DFT results

Formula	Space group	System	Theory	Remark	Result	lab value
boron antimonide	-	nanosheet	PBE	-	lowest zone-center optical phonon frequency (negative if imaginary) 98.36 1/cm	-
BiSbTe3	R-3m	ε_[1-100] = -1.5%, uniaxial	PBE+D3(BJ)	-	average transverse strain 0.503 %	-
TaNb3C2N2	Pmm2	+0.5% biaxial strain in the (001) plane	BLYP	-	near-Fermi-level density of states (DOS, window half-width ≈ 0.2 eV) 0.592 states/eV per atom; strain-induced change in total energy 1.159 meV/atom; mean in-plane normal stress in the tension-positive convention 3.118 GPa	-
WMoSe4	-	nanosheet, isotropic in-plane strain of +1.2%	HSE06@PBE	doubtful: the step to a band edge, which was taken from another method's bands, may not hold here	IP 5.39 eV	-
VInO3	R3c	-	PBE	-	cell volume per atom 11.5 Å³ per atom	-
Ru4N	Pm-3m	-	r2SCAN+rVV10	-	near-Fermi-level density of states (DOS, window half-width ≈ 0.2 eV) 1.033 states/eV per atom	-
Al2Rh	P4/mmm	+2.25% shear strain between [100] and [001]	PBE	-	near-Fermi-level density of states (DOS, window half-width ≈ 0.2 eV) 0.422 states/eV per atom; Fermi-surface average of vF 7.172 10⁵ m/s; strain-induced change in total energy 1.400 meV/atom; τ 1.239 GPa	-
PbWSe4	P2/m	-	rev-vdW-DF2	-	formation energy -0.23 eV per atom	-
Ni3Au3Sn2	Pm	(001) in-plane biaxial strain of -0.5%	PBEsol	-	longest center-to-vertex distance in the Sn coordination polyhedron 3.113 Å; εzz (z normal to the (001) plane) 0.851 %	-
dicopper tin trisulfide	Cc	ε_[010] = -2.4%, uniaxial	PBEsol	-	cell parameter a 6.662 Å; b 11.15 Å; cell parameter along the c axis 6.691 Å; ρ_calc 4.880 g/cm3; average nearest-neighbor distance 2.289 Å; smallest first-neighbour distance of tin 2.406 Å	Cu2SnS3 (Cc): a = 6.653, b = 11.537, c = 6.665 Å (single crystal, single-crystal X-ray diffraction, on the paper's own axes); unstrained Cu2SnS3 (monoclinic, Cc): density 4.708 g/cm³ (X-ray density)
OsAl2	I4/mmm	-	GW (G₀W₀@PBE)	-	calculated electronic band gap 0.80 eV	-
GeSe	-	sheet, +3% uniaxial strain along a shortest lattice vector	PW91	doubtful: the k-points may have missed a band edge, or a crossing of bands	electron affinity 3.59 eV	-
Sn2Si3C4Ge	R3m	+0.5% biaxial strain in the (0001) plane	r2SCAN	-	near-Fermi-level density of states (DOS, window half-width ≈ 0.2 eV) 0.084 states/eV per atom	-
YScAlN3	P3m1	-	PBE0	-	calculated electronic band gap 2.07 eV	-
Ti4W2AlSn	R-3m	-	optB86b-vdW	-	near-Fermi-level density of states (DOS, window half-width ≈ 0.2 eV) 0.490 states/eV per atom	-
Cd2MgSe3	P3m1	+4.5% uniaxial strain along [1-100]	PET-OMAD-S (machine-learned potential)	-	strain-induced change in total energy 7.182 meV/atom; tension-positive uniaxial stress 1.997 GPa	-